First-principles data

TiS₂ (space group P6₃mc, No. 186) / r2SCAN+D3(BJ) / V/N: 19.4 Å³ per atom; vs experiment: TiS2 (C2/m): volume = 39.12 Å³/atom (diffraction)
Tl₂RbGd₃S₆ (space group C2/m, No. 12) / r2SCAN / V/N: 27.2 Å³ per atom
MnCo5Ni2 (space group I4/mmm) / PBEsol / V/N: 10.5 Å³ per atom
Ni₂CaP₂ (space group I4/mmm, No. 139) / PET-OMAD-S (machine-learned potential) / V/N: 13.8 Å³ per atom
1T-PdSe₂, at a pressure of 5 GPa / r2SCAN / V/N: 18.9 Å³ per atom; vs experiment: PdSe2 (Pbca) at ambient pressure: volume = 21.20 Å³/atom (diffraction)
Ta2V3Ni (space group R-3m) / PBEsol / V/N: 14.1 Å³ per atom
Mo₂NbZrGe₂ (space group P4mm, No. 99) / TM / V/N: 16.8 Å³ per atom
Al₃InP₃As (space group Amm2, No. 38), at a pressure of 1 GPa / r2SCAN / V/N: 22.0 Å³ per atom